Simulation summary

With HSE06, we obtain for Sr3In2O6 in Pmc21 a calculated energy gap of 3.32 eV.

With r2SCAN, we obtain for Fe2Ga3 in P-3m1 a formation energy from the elements of -0.10 eV/atom.

Calculations on the (001) surface plane of AgGa5Te8 in P-42m with r²SCAN+rVV10 yield an E_vac − E_VBM of 4.70 eV.

Calculations on Cu4SnP10 in R3m with r2SCAN yield an electronic contribution to the dielectric constant from r2SCAN of 14.31.

Calculations on Y2O2(TeO3) in P2_1/c with r2SCAN yield a formation energy from the elements of -2.87 eV/atom.

With r2SCAN, we obtain for BaZrN2 in P4/nmm an ε_static (point-charge screening) of 29.6.

Calculations on YNbB4 in P6/mmm with r²SCAN+rVV10 yield a density ρ of 6.01 g/cm³, a signed distance to the hull of all other phases (positive above) of -59 meV atom⁻¹, a crystal binding energy relative to isolated atoms of 6.87 eV/atom and a total density of states (TDOS) at EF of 0.16 per eV per atom.

Calculations on the (103) surface of AgHg2InTe4 in I-4 with r²SCAN+rVV10 yield a surface formation energy of 0.38 J m⁻².

Calculations on the (001) surface plane of CaTi2SnO6 in Pmn2_1 with r2SCAN yield a surface formation energy of 0.88 J m⁻².

Calculations on the (107) surface plane of ordered W0.4Mo0.6 in I4/mmm with r2SCAN yield a surface formation energy of 3.41 J m⁻².

With r2SCAN, we obtain for Bi12SiO20 in I23 an electronic contribution to the dielectric constant from r2SCAN of 5.63. In experiments on it, the electronic permittivity is 5.7 (long-wavelength limit of the refractive index squared).

Calculations on the (101) surface plane of ScZnGa2 in P4/mmm with r2SCAN yield a WF of 4.13 eV.